When BBe2F2FrO3 [R32, No. 155] is calculated with BEEF-vdW, the bulk modulus K is 54 GPa. We ran PBEsol on CoHf4Ru [I422, No. 97] and found that its bulk modulus K is 148 GPa. When In5AsSb4 [I-4m2] is calculated with PET-OMAD-S (machine-learned potential), the bulk modulus K is 43 GPa. We ran SevenNet-l3i5 (machine-learned potential) on MoSi4Ti2W [Pmm2, No. 25] and found that its bulk modulus K is 168 GPa. We ran PBEsol on Ag4Al [Immm, No. 71] and found that its bulk modulus K is 117 GPa. We ran PBEsol on AgAl2Cu2 [P3m1, No. 156] and found that its bulk modulus K is 118 GPa. We ran PET-OMAD-S (machine-learned potential) on IrMg4RhSn2 [P-6m2, No. 187] and found that its bulk modulus K is 93 GPa. When CsH2KPt [R3m, No. 160] is calculated with PBEsol, the bulk modulus K is 15 GPa. We ran PBEsol on K3AgO2 [Ibam] and found that its bulk modulus K is 33 GPa. We ran HSE12 on AgHfZn2 [F-43m, No. 216] and found that its bulk modulus K is 111 GPa. When Au5Sr [F-43m, No. 216] is calculated with PBEsol, the bulk modulus K is 115 GPa. When V6AlSn [Amm2] is calculated with PET-OMat-S (machine-learned potential), the bulk modulus K is 151 GPa. When C4TiV3 [Pm-3m, No. 221] is calculated with r2SCAN, the bulk modulus K is 304 GPa. When As4Ga5Sb [I-4m2, No. 119] is calculated with PBEsol, the bulk modulus K is 65 GPa. We ran PET-OMat-S (machine-learned potential) on K2S2Te [Cmc21, No. 36] and found that its bulk modulus K is 15 GPa. We ran PBEsol on GeKSb [P3m1, No. 156] and found that its bulk modulus K is 28 GPa. When NbScW4 [F-43m, No. 216] is calculated with PET-OMAD-S (machine-learned potential), the bulk modulus K is 217 GPa. We ran PBEsol on LaGa3O6 [Pc] and found that its bulk modulus K is 168 GPa. We ran SevenNet-l3i5 (machine-learned potential) on BaCo2Si2 [I4/mmm, No. 139] and found that its bulk modulus K is 70 GPa. When GeSiTi2Zr2 [Imma, No. 74] is calculated with PBEsol, the bulk modulus K is 140 GPa. We ran MACE-MPA-0 (machine-learned potential) on Nb2Ru [I4/mcm] and found that its bulk modulus K is 210 GPa. We ran MACE-MPA-0+D3(BJ) (machine-learned potential) on Ba2C4CaO12Sr [Pm, No. 6] and found that its bulk modulus K is 56 GPa. We ran SevenNet-l3i5 (machine-learned potential) on KNaO4Se [I-4, No. 82] and found that its bulk modulus K is 23 GPa. When BaBi2Ca2 [P-3m1, No. 164] is calculated with PET-OMAD-S (machine-learned potential), the bulk modulus K is 27 GPa. We ran PBEsol on Rh3Sb [P63/mmc, No. 194] and found that its bulk modulus K is 234 GPa. We ran PBEsol on AgAl2Cu3 [Cmmm, No. 65] and found that its bulk modulus K is 137 GPa. We ran MACE-MPA-0 (machine-learned potential) on AuBr3ClK2 [Amm2, No. 38] and found that its bulk modulus K is 11 GPa. When ZnInGaSe3Te [P1] is calculated with PET-OMAD-S+D3(BJ) (machine-learned potential), the bulk modulus K is 40 GPa. We ran PBEsol on CsKCd2As2 [P-3m1] and found that its bulk modulus K is 28 GPa. We ran PET-MAD-S 1.6 (machine-learned potential) on SSi2Te3 [C2, No. 5] and found that its bulk modulus K is 22 GPa. As measured, YVO4 (I41/amd) has a bulk modulus of 130 GPa (powder, high-pressure X-ray diffraction in nitrogen). When yttrium orthovanadate [I41/amd, No. 141] is calculated with PBEsol, the bulk modulus K is 138 GPa. We ran HSE06 on Al2V [Cmmm, No. 65] and found that its bulk modulus K is 134 GPa.